Q: What does r2SCAN give for AuInTe2 in I-42d, No. 122?
A: The crystallographic density D_x is 7.055 g/cc, the ⟨d_NN⟩ is 2.765 Å, the lattice parameter a is 6.440 Å, the unit-cell parameter c is 12.87 Å and the average nearest-neighbor distance at the 4-coordinate Au site is 2.742 Å.

Q: What does r2SCAN+D3(BJ) give for HCl in Pnma, No. 62 (under 6 GPa pressure)?
A: The directional harmonic mean hole mass ⟨1/m_h*⟩⁻¹ is 1.002 m_e.

Task: estimate the PBEsol result for TaV2Mo3 in I4/mmm, No. 139.
Answer: frequency of the lowest Γ-point optical mode (negative values denote imaginary frequencies) 74.14 cm-1

Q: What does HSE06 give for USnS in P4/nmm?
A: The theoretical bandgap energy is 0.00 eV.

Q: What does SevenNet-0 (machine-learned potential) give for BaCaSc4O8 in F-43m?
A: The frequency of the lowest Γ-point optical mode (negative values denote imaginary frequencies) is 118.8 cm-1.

Q: What does LDA give for CuInSeS in P1, No. 1 (P1 atomic arrangement with 58% mixed pairs) (remark: doubtful: it includes the strain energy of another functional's geometry)?
A: The E − E(Cc ordering) is 31.02 meV/atom.

Task: estimate the rVV10 result for Ti2ReS3Se3 in Cm, No. 8.
Answer: N(E) within ~0.2 eV of E_F 0.319 states/eV per atom

Task: estimate the PBEsol result for BaCa4Te3Se2 in Cm, No. 8 (+2.4% biaxial (010) strain at constant perpendicular cell length) (remark: doubtful).
Answer: effective mass of electrons 0.38 m_e

Q: What does HSE06 give for IrAg2CuAl4 in P3m1 (+1.5% biaxial strain in the (0001) plane)?
A: The N(E) within ~0.2 eV of E_F is 0.193 states/eV per atom.

Task: estimate the r2SCAN result for Sr3NiO4 in R-3c, No. 167.
Answer: magnetic moment per atom 0.25 μB per atom

Task: estimate the r2SCAN result for GdOH in R-3m, No. 166 (+3% biaxial (0001) strain at constant perpendicular cell length).
Answer: effective mass of electrons 1.07 m_e

Q: What does PBEsol give for Ru2Ir9Co in P4/mmm, No. 123 (-0.5% (100) biaxial strain) (remark: doubtful)?
A: The magnetic moment per atom is 0.05 μB per atom.

Task: estimate the SevenNet-0 (machine-learned potential) result for Nb2WHfO8 in Cmmm, No. 65 (remark: doubtful: it relaxed to a cell whose proportions differ from the given one's by over 8%; without LO-TO splitting).
Answer: maximum zone-center phonon frequency (no LO-TO splitting) 625 cm-1

Task: estimate the PBEsol result for wurtz-stannite Ag2CdSiS4.
Answer: directional harmonic mean hole mass ⟨1/m_h*⟩⁻¹ 0.844 m_e

Task: estimate the MS-PBEl result for orthorhombic LaTaO4.
Answer: theoretical bandgap energy 3.65 eV

Q: What does PBEsol give for BaLuTe2F in P4/mmm, No. 123?
A: The E_form is -2.19 eV/atom.

Q: What does AM05 give for CaCdPH in R-3m?
A: The effective mass of electrons is 0.48 m_e.

Q: What does LDA give for FeCo2Ni2 in R3m, No. 160 (+1.5% (0001) biaxial strain)?
A: The theoretical bandgap energy is 0.00 eV.

Task: estimate the r2SCAN result for BaPb3S4 in Cmmm, No. 65.
Answer: bulk modulus B 54 GPa

Q: What does PBEsol give for Ca2HfO4 in I4/mmm, No. 139?
A: The directional harmonic mean hole mass ⟨1/m_h*⟩⁻¹ is 1.401 m_e.

Task: estimate the MACE-MPA-0 (machine-learned potential) result for HfZrNi8As4 in Cmmm.
Answer: frequency of the lowest Γ-point optical mode (negative values denote imaginary frequencies) 77.55 cm-1

Task: estimate the r2SCAN0 result for hexagonal Ga2S3.
Answer: theoretical bandgap energy 3.95 eV
In the lab, Ga2S3 (α, monoclinic, Cc) shows an optical gap of 3.44 eV.

Task: estimate the r2SCAN result for Ca2Ir4GaSi3 in P-4m2, No. 115.
Answer: N(E) within ~0.2 eV of E_F 0.367 states/eV per atom, G_VRH 57.83 GPa, VRH Young's modulus 155.1 GPa, elastic stiffness coefficient c11 233.6 GPa, elastic stiffness coefficient c12 122.3 GPa and elastic stiffness coefficient c13 129.7 GPa

Q: What does LDA give for cubic SrTiO3 (strained +4.5% in shear between [001] and [110])?
A: The theoretical E_g (direct) is 1.962 eV.
Experiment gives unstrained SrTiO3 (Pm-3m) a smallest direct gap of 3.85 eV (spectroscopic ellipsometry at room temperature).